{"compound": "Fe2Co3Ni3", "space_group": "P4mm", "method": "MS2", "magnetic moment per atom [μB/atom]": 1.6}
{"compound": "Pt3In2", "space_group": "P63/mmc", "system": "-1.5% uniaxial strain along [0001]", "method": "rev-vdW-DF2", "remark": "doubtful", "density of electronic states g(E) within roughly 0.4 eV on either side of the Fermi level [states/eV per atom]": 0.200}
{"compound": "ordered Ge0.25Si0.75", "space_group": "Pm", "method": "GFN1-xTB (tight binding)", "min. optical phonon freq. at Γ (imag. as negative) [1/cm]": 63.18}
{"compound": "InB3P4", "space_group": "P-43m", "method": "PBE", "formation energy per atom [eV per atom]": 0.1}
{"compound": "pre-perovskite PbTiO3", "space_group": "I4/m", "system": "-1% uniaxial strain along [001]", "method": "PBE", "directional harmonic mean hole mass ⟨1/mh*⟩⁻¹ [m_e]": 1.238, "E_strain [meV per atom]": 0.644, "uniaxial tensile stress (negative in compression) [GPa]": -1.365}
{"compound": "Sc5InN6", "space_group": "P2/m", "method": "PBEsol", "formation energy per atom [eV per atom]": -1.7}
{"compound": "ordered Si0.5Ge0.5", "space_group": "P-6m2", "method": "HSE06@PBE", "calculated direct band gap [eV]": 0.990}
{"compound": "CsInCl4", "space_group": "P42/nmc", "system": "-1.5% biaxial strain in the (001) plane", "method": "PBEsol", "remark": "doubtful", "directional harmonic mean hole mass ⟨1/mh*⟩⁻¹ [m_e]": 1.764}
{"compound": "HfWO5", "space_group": "Pm", "method": "rSCAN", "remark": "doubtful: it includes the strain energy of another functional's geometry", "formation energy per atom [eV per atom]": -2.8}
{"compound": "SiO2", "space_group": "Cc", "method": "PBEsol", "formation energy per atom [eV per atom]": -2.9, "experiment": "formation enthalpy -907.4 kJ/mol (298.15 K, assessed thermochemical data)"}
{"compound": "TaSi3C2Ge2", "space_group": "P3m1", "system": "at 4 GPa", "method": "PBE", "calculated E_gap [eV]": 0.0}
{"compound": "AuAgSc2", "space_group": "Fm-3m", "method": "optB88-vdW", "mean atomic volume [Å3/atom]": 20}
{"compound": "Ge7C", "space_group": "C2/m", "system": "+2.25% biaxial strain in the (001) plane", "method": "PBEsol", "density of electronic states g(E) within roughly 0.4 eV on either side of the Fermi level [states/eV per atom]": 0.137, "average in-plane normal stress (+ tensile, − compressive) [GPa]": 3.584}
{"compound": "Ge2BiTaO6", "space_group": "Amm2", "method": "PBEsol", "ρ_calc [g cm⁻³]": 6.915, "average nearest-neighbour interatomic distance [Å]": 1.922, "length of lattice vector a [Å]": 7.933, "cell parameter along the b axis [Å]": 6.668, "lattice parameter c [Å]": 5.730, "Ge-site bond length averaged over the 3 nearest neighbours [Å]": 1.961}
{"compound": "GdPtSn2", "space_group": "P4/mmm", "method": "MACE-MPA-0 (machine-learned potential)", "mean atomic volume [Å3/atom]": 23}
{"compound": "ordered Mg0.25Cd0.25Zn0.5S", "space_group": "Cm", "method": "PBEsol", "directional harmonic mean hole mass ⟨1/mh*⟩⁻¹ [m_e]": 0.466}
{"compound": "Ge3C", "space_group": "P-4m2", "method": "PBEsol", "min. optical phonon freq. at Γ (imag. as negative) [1/cm]": 96.78}
{"compound": "LiPt2In3", "space_group": "R3m", "method": "PET-OMat-S (machine-learned potential)", "min. optical phonon freq. at Γ (imag. as negative) [1/cm]": 41.47}
{"compound": "Cs2PtC2", "space_group": "P-3m1", "system": "-2.25% biaxial strain in the (10-10) plane", "method": "r2SCAN", "E_strain [meV per atom]": 14.46, "average in-plane normal stress (+ tensile, − compressive) [GPa]": -3.382}
{"compound": "W3MoSi8", "space_group": "C2/m", "system": "-1.5% biaxial strain in the (010) plane", "method": "PBEsol", "longest Si–neighbour distance in the first coordination sphere [Å]": 2.621, "lattice strain Δd/d0 of the (010) planes [%]": 0.509}
{"compound": "ordered Cd0.25Hg0.25Zn0.5S", "space_group": "P3m1", "system": "+2.4% biaxial strain in the (0001) plane, other dimensions held", "method": "Stillinger-Weber (force field)", "min. optical phonon freq. at Γ (imag. as negative) [1/cm]": 35.24}
{"compound": "Cd2AsCl", "space_group": "P3m1", "system": "-1% uniaxial strain along [0001]", "method": "PBEsol", "min. optical phonon freq. at Γ (imag. as negative) [1/cm]": 29.98}
{"compound": "In2AlSb3", "space_group": "I-4m2", "system": "+0.5% biaxial strain in the (001) plane", "method": "PBEsol", "E_strain [meV per atom]": 0.324, "average in-plane normal stress (+ tensile, − compressive) [GPa]": 0.318}
{"compound": "CdCo2O4", "space_group": "Pmmn", "method": "r2SCAN+rVV10", "remark": "doubtful", "directional harmonic mean hole mass ⟨1/mh*⟩⁻¹ [m_e]": 3.438}